Calculations on the CdSb-type zinc monoantimonide(010) surface (11.5 Å thick layer) with PBE yield an ionization potential of 4.3 eV.
With PBEsol, we obtain for orthorhombic Ru4Rh2CoNiAl8 [#65] a formation energy of -0.8 eV/atom.
With PBE, we obtain for the (010) surface of NbVO5 [Cm] (9.2 Å film) (remark: doubtful: it includes the strain energy of another functional's geometry) a surface energy of 0.6 J/m2.
Calculations on rhombohedral GaAl4P2Sb3 [#160] with SevenNet-l3i5 (machine-learned potential) (remark: without LO-TO splitting) yield a highest zone-center phonon of 395 cm-1.
With HSE06, we obtain for a neutral Al vacancy (next to 1 As and 3 P) in Al2AsP [P3m1] (32-atom cell) (remark: doubtful) a net spin moment of the cell of 0.499 μB and a largest spin moment on one atom of 0.043 μB.
Calculations on the (100) surface of Li3SbO4 [I4/mmm] (8.3 Å film) with r2SCAN yield an electron affinity of 3.5 eV.
With LDA, we obtain for a (110) film of AuPt intermetallic (~8 Å thick, outermost Au replaced by Li) a density of states within about 0.2 eV of the Fermi level of 0.502 states/eV per atom.
With PBE+D3(BJ), we obtain for a sheet of 2H-SnS2 [P-3m1] (1 layer) a formation energy of -0.5 eV/atom.
With PBE, we obtain for a (001)-oriented surface of monoclinic AlPO4 (aluminium orthophosphate) [#4] (9.0 Å thick layer) (remark: doubtful) a distance between the film's outermost nuclei of 7.289 Å.
Calculations on a Si substitutional on As (SiAs) (site 3 of 3) in a sheet of ordered GeAs0.5P0.5 (doped with 16.7% silicon) with HSE03 (remark: doubtful) yield an ionization potential of 5.8 eV.
Calculations on Pb substituting for Sb in pyrite-type PtSb2 [Pa-3] (12.5% Pb) with rev-vdW-DF2 yield a density of states within about 0.4 eV of the Fermi level of 0.387 states/eV per atom.
With SevenNet-0 (machine-learned potential), we obtain for the rhombohedral germanium(II) selenide(11-20) surface (3.9 Å thick layer) a surface energy of 0.1 J/m2.
Calculations on a Ti substitutional on Hf (TiHf) in rhombohedral HfTa4C5 (tetratantalum hafnium pentacarbide) [#166] (1 out of 4) with r2SCAN yield a density of states within about 0.4 eV of the Fermi level of 0.278 states/eV per atom.
Calculations on monoclinic KSbS2 [#15] with HSE06@PBE yield a calculated band gap of 2.3 eV. Experimentally, KSbS2 (C2/c) has a band gap of 1.67 eV (polycrystal, 300 K, database entry flagged as not calculated).
Calculations on trigonal cadmium tin telluride (CdSn2Te3) [#164] with SCAN (remark: doubtful) yield a density of states within about 0.4 eV of the Fermi level of 0.206 states/eV per atom.
Calculations on LaScAlGaO6 [R3] with r2SCAN (remark: doubtful) yield an electron effective mass of 3.49 m_e.